{"compound": "MgTe2", "space_group": "Pnnm", "method": "LDA", "calculated band gap Eg [eV]": 0.56}
{"compound": "In2Ga2P3As", "space_group": "#160", "method": "HSE06", "calculated minimum direct band gap [eV]": 1.039}
{"compound": "wurtzite ZnSe", "method": "r²SCAN", "volume [Å³/atom]": 22.8, "expt.": "volume = 22.39 Å³/atom (diffraction)"}
{"compound": "hexagonal VSi2", "method": "HSE06", "E_form [eV/atom]": -0.54, "expt.": "formation enthalpy = -112 kJ/mol, or -0.388 eV per atom (give or take 0.021, by high-temperature calorimetry)"}